Calculations on SiSn (P63mc) with r²SCAN yield a V/N of 27.2 Å³ per atom. With GGA-PBEsol, we obtain for Pt4ScCa3 (P4/mmm, No. 123) a V/N of 19.5 Å³ per atom. Calculations on AgLa3O6 (P2/m, No. 10) with r²SCAN yield a ρ_calc of 6.670 g/cm3, an average nearest-neighbor distance of 2.182 Å, a cell parameter a of 3.973 Å, a lattice parameter b of 5.751 Å, a unit-cell parameter c of 6.974 Å and a conventional-cell β of 104.2 °. With vdW-DF-cx, we obtain for ZnSnS2 (P63mc, No. 186) (on the lattice of SnZnSe2) a direction-averaged hole mass mh (harmonic mean) of 0.685 m_e. Calculations on AlZr4N5 (R-3m, No. 166) with MACE-MPA-0 (machine-learned potential) yield a bulk elastic modulus of 233 GPa. Calculations on PoSe2 (R-3m, No. 166) (+3% uniaxial strain along [1-100]) with r2SCAN+rVV10 yield a unit-cell parameter c of 36.87 Å, a ρ_calc of 6.811 g/cm3, an average nearest-neighbor distance of 2.890 Å, a smallest first-neighbour distance of selenium of 2.890 Å, a largest Se–ligand distance in the first coordination shell of 2.906 Å and a mean transverse normal strain of -0.925 %. Calculations on UNaO4 (R-3m, No. 166) (+3.6% biaxial strain in the (0001) plane) with GGA-PBEsol yield a lowest Γ-point phonon frequency excluding acoustic modes (imaginary reported as negative) of 110.2 cm⁻¹. Calculations on Fe3CoNi8 (C2/m) with MACE-MPA-0 (machine-learned potential) (remark: without LO-TO splitting) yield a highest-frequency Γ mode without LO–TO splitting of 274 cm⁻¹. Calculations on Al8PtCuGd2Ge4 (C2/m, No. 12) with SevenNet-l3i5 (machine-learned potential) yield a V/N of 19.6 Å³ per atom. With r2SCAN+rVV10, we obtain for PbS3 (P21/m, No. 11) (at 1.5 GPa) a largest S–ligand distance in the first coordination shell of 2.927 Å and a change in cell volume of -6.373 %. Calculations on AlCu6Pt (P-6m2, No. 187) with WC (remark: doubtful) yield an average DOS within approximately ±0.2 eV of the Fermi level of 0.337 states/eV per atom. Calculations on Hg2Pb2STe3 (C2/m, No. 12) with MACE-MPA-0 (machine-learned potential) yield an E_form of -0.21 eV atom⁻¹. With HISS, we obtain for Ru2Mo3 (R-3m, No. 166) a calculated energy gap of 0.00 eV. Calculations on HoAs2O4I (P4/mmm, No. 123) with MACE-MPA-0 (machine-learned potential) yield an E_form of -1.74 eV atom⁻¹. Experiment gives unstrained SrZrO3 (Pnma) a volume of 13.79 Å³/atom (diffraction). Calculations on orthorhombic strontium zirconium trioxide (Pnma, No. 62) (+1.2% uniaxial strain along [100]) with rigid-ion Morse (force field) yield a V/N of 14.1 Å³ per atom. Calculations on Hf2ZrSiC4 (P3m1) (P3m1 order with 30% unlike pairs) with GGA-PBEsol yield an E_form of -0.16 eV atom⁻¹.